Computed values

With hybrid DFT (HSE06), we obtain for Pb2SnTiO6 (P4mm) a theoretical smallest direct gap of 3.432 eV. With SevenNet-l3i5 (machine-learned potential), we obtain for Mg2HgZnTe4 (Pm) a lowest Γ-point phonon frequency excluding acoustic modes (imaginary reported as negative) of 21.19 1/cm. Calculations on Fr4ZnP2 (R-3m) with hybrid DFT (HSE06) yield a theoretical electronic band gap of 0.9 eV. With DFT (r2SCAN), we obtain for ZrTa3Pt2Ge4 (Cm) (uniaxial [001] strain of +1%) an average volume per atom of 17 Å^3/atom. In experiments on PbO (Pbcm), a = 5.489, b = 5.891, c = 4.775 Å (diffraction, on the paper's own axes). In experiments on unstrained PbO (yellow, orthorhombic (massicot), Pbcm), the density is 9.64 g/cm³ (303 K, X-ray). With HSE06+D3, we obtain for β-PbO (Pbcm) (uniaxial [001] strain of -0.8%) a lattice parameter along the a axis of 6.056 Å, a unit-cell edge length b of 5.674 Å, a c lattice constant of 4.665 Å, a density of 9.248 g/cc, a nearest-neighbor distance averaged over all atoms of 2.221 Å and a smallest first-neighbour distance of lead of 2.221 Å. With GFN1-xTB (tight binding), we obtain for Ga3AlBP5 (R3m) a stiffness matrix element C44 of 37.52 GPa, a Voigt-Reuss-Hill Poisson ratio ν_VRH of 0.292, an empirically estimated Vickers hardness of 5.836 GPa, a longitudinal sound velocity vl (polycrystalline) of 6.316 km/s, a polycrystalline transverse sound velocity of 3.422 km/s and a θD from elastic constants of 417.3 K. With EAM (force field), we obtain for Ni3Au4 (I4/mmm) (+2.4% uniaxial strain along [100]) an elastic strain energy of 1.058 meV per atom and a σ_uniaxial (tensile > 0) of 0.865 GPa. With MS1, we obtain for MgHfCo2 (Fm-3m) a ΔEf of -0.3 eV per atom. Calculations on L12 Ni3Al (-1% (001) biaxial strain) with DFT-PBEsol yield an average volume per atom of 11 Å^3/atom. Calculations on Zr4CdC3 (P63/mmc) with PET-OMAD-S (machine-learned potential) yield a stiffness matrix element C44 of 49.88 GPa, a Voigt-Reuss-Hill Poisson ratio ν_VRH of 0.267, a longitudinal sound velocity vl (polycrystalline) of 5.620 km/s, a polycrystalline transverse sound velocity of 3.168 km/s and a θD from elastic constants of 422.0 K. Calculations on MgY2HfO6 (R-3) with hybrid DFT (HSE06) yield a theoretical electronic band gap of 6.3 eV. Calculations on CH7N7O4 (Pc) ((001) in-plane biaxial strain of -3%, no out-of-plane cell relaxation) with r2SCAN+D3(BJ) yield a nearest-neighbor distance averaged over all atoms of 1.115 Å, a smallest first-neighbour distance of oxygen of 1.222 Å and a maximum first-shell bond length around oxygen of 1.245 Å. In the lab, unstrained Co2FeSi (L2_1 full Heusler, Fm-3m) shows an ordered moment of 2.6 μB (for Fe, 300 K, XMCD at L2). Calculations on Co2FeSi (Fm-3m) (+5.4% shear strain between [001] and [110]) with WC yield a ⟨vF⟩ of 2.151 10⁵ m/s, a spin polarization near the Fermi level of -68.41 % and a maximum local spin moment of 2.637 Bohr magnetons. With hybrid DFT (HSE06), we obtain for WSe2F2 (Cmcm) a theoretical smallest direct gap of 1.481 eV. Calculations on Rh2CoBi (I4/mmm) (moments aligned in the same direction) with SCAN+rVV10 yield an average volume per atom of 15 Å^3/atom. Calculations on MnAu4Cd3 (I4/mmm) (cell parameters taken from MnAu4Zn3) with WC yield an electronic density of states near the Fermi level (within about 0.2 eV) of 0.266 states/eV per atom, a spin polarization near the Fermi level of -5.03 % and a maximum local spin moment of 3.691 Bohr magnetons.